DFT results

MS2 predicts that VOCl [Pmmn] has an enthalpy of formation of -2.17 eV per atom. Experiment gives it a formation enthalpy of -607 kJ/mol (298.15 K).

optB86b-vdW gives AlB2-type MnB₂ an enthalpy of formation of -0.32 eV per atom. Experimentally, MnB2 (P6/mmm) has a formation enthalpy of -63.3 kJ/mol (298 K, solution calorimetry).

B3LYP gives SnCdNa₂S₄ [No. 5] an enthalpy of formation of -0.97 eV per atom.

rev-vdW-DF2 gives In₂HgS₄ thiospinel an enthalpy of formation of -0.50 eV per atom.

HSEsol gives Na₂Zn₃Se₄O₁₂ [No. 15] an enthalpy of formation of -1.28 eV per atom.

r2SCANh gives Ru₂USi₂ [No. 139] an enthalpy of formation of -1.01 eV per atom.

vdW-DF2 predicts that β-SrCN2 [R-3m] has an enthalpy of formation of -1.01 eV per atom. Experiment gives SrCN2 (phase not stated) a formation enthalpy of -72.5 kcal/mol (298 K).

PET-MAD (a learned potential that was trained on r2SCAN), at its own relaxed structure and not DFT's gives orthorhombic As₂O₅ an enthalpy of formation of -1.20 eV per atom. In the lab, it shows a formation enthalpy of -924.9 kJ/mol (orthorhombic, 298.15 K).